Cl_{S} (next to 1 Hf and 2 V) in a sheet of Hf2VS4Te2 (1-in-12 replacement) was studied in GGA-PBEsol, where its WF equals 5.2 eV.
The (100) surface of Zr2ZnIn (space group I4/mmm) (8.7 Å film) was studied in r2SCAN meta-GGA, where its WF equals 3.8 eV.
Within HSEsol, the (101) surface of Mg2La3Ag (space group P4/mmm) (film thickness 11.0 Å) is found to have a WF of 2.9 eV.
The (001) surface of MgLa3Al (space group Cmcm) (film thickness 8.2 Å) was studied in HSE12, where its WF equals 3.0 eV.
Within GGA-PBEsol, the (11-20) surface of Mn4AlSnC2 (space group P-6m2) (film thickness 5.9 Å) (remark: not the ground state) is found to have a WF of 4.3 eV.
Within r2SCAN meta-GGA, the (100) surface of ZrNbN (space group P4/nmm) (film thickness 8.2 Å) is found to have a WF of 3.2 eV.
Within r2SCAN+rVV10+SOC, the (001) surface of Ti2TaW2Mo4 (space group C2/m) (13.4 Å film) is found to have a WF of 4.7 eV.
The (0001) surface of La2Pd6Zn (space group P-3m1) (11.7 Å film) was studied in r2SCAN meta-GGA (remark: doubtful), where its WF equals 4.4 eV.
Within MS-B86bl, the (001) surface of PtPS (space group P213) (film thickness 8.7 Å) is found to have a WF of 5.2 eV.
Within GGA-PBEsol, the (100) surface of Zr2CoNi (space group P21/m) (film thickness 9.8 Å) is found to have a WF of 3.7 eV.
The (110) surface of FeSi2 (space group P4/mmm) (9.5 Å film) was studied in HSE06 hybrid DFT, where its WF equals 4.9 eV. Experimentally, FeSi2 (Cmce) has a work function of 4.7 eV (film, ultraviolet photoelectron spectroscopy).
Within HSE06+D3(BJ), a freestanding sheet of TiSnTaS6 (space group Cm) (1 monolayer) (remark: doubtful) is found to have a WF of 5.6 eV.
Within HSE03, the (100) surface of CrP2 (space group C2/m) (14.1 Å film) is found to have a WF of 4.7 eV.
The (110) surface of Po (space group Pm-3m) (11.7 Å film) was studied in SOGGA, where its WF equals 4.4 eV.
The (010) surface of MnFe3Co (space group Imm2) (5.2 Å film) was studied in r2SCAN meta-GGA, where its WF equals 4.8 eV.
Within GGA-PBEsol, the (11-20) surface of palladium monotelluride (PdTe) (space group R3m) (film thickness 11.0 Å) is found to have a WF of 4.9 eV.